Crystal; Space group; System; Functional; Remark; Result; measured
L12-ordered Au3Cu; -; Pt replacing Cu, 1 in 8; revPBE; doubtful: it includes the strain energy of another functional's geometry; substitution energy 0.30 eV; -
MgCdF4(100) slab; Cmmm; 7.0 Å film; PET-MAD-S 1.6 (machine-learned potential); -; surface energy γ 0.67 J/m²; -
1T-CrTe2; -; -; DFT-HSE06; -; magnetic moment 0.89 μ_B/atom; saturation moment per atom = 0.7 μB (magnetisation)
InAl2As3; P3m1; neutral vacancy on the Al sublattice (site 2 of 2), 24-atom cell; PBE+rVV10L; doubtful; "total spin magnetic moment of the cell 0.480 μB; max. atomic spin moment m_s 0.042 μB"; -
Al2Cu; Pmmm; (110) surface, 6.5 Å film; DFT-PBEsol; -; density of electronic states g(E) within roughly 0.2 eV on either side of the Fermi level 0.416 states/eV per atom; -
MnSe2; Pa-3; -; DFT (LDA); not the ground state; calculated band-gap energy 0.00 eV; -
LiNbO3-type LiTaO3(11-20) slab; -; 10.4 Å film; DFT-PBEsol; -; ionization potential (IP) 6.70 eV; -
RhCo2(11-20) slab; P-3m1; 6.5 Å film; DFT-PBE; -; "mean nearest-neighbor separation 2.424 Å; film thickness (nucleus to nucleus) 5.183 Å; minimum nearest-neighbour distance 2.367 Å"; -
SnP2S6; R3; -; PET-OMat-S+D3(BJ) (machine-learned potential); -; cell volume per atom 22.3 A^3/atom; -
A15 Ti3Au; -; Hf replacing Ti, 4.17% Hf; DFT-PBEsol; -; density of electronic states g(E) within roughly 0.4 eV on either side of the Fermi level 1.083 states/eV per atom; -
CsICl2(11-20) slab; R-3m; 12.0 Å film; HSE06@PBE; -; calculated band-gap energy 3.25 eV; -
Ti3Mo3Al11Ga; Cm; far pair; DFT (LDA); doubtful: the cells may differ in a second way, such as a distortion that only some of them made, so their differences needn't come from the stated change; density of electronic states g(E) within roughly 0.4 eV on either side of the Fermi level 0.623 states/eV per atom; -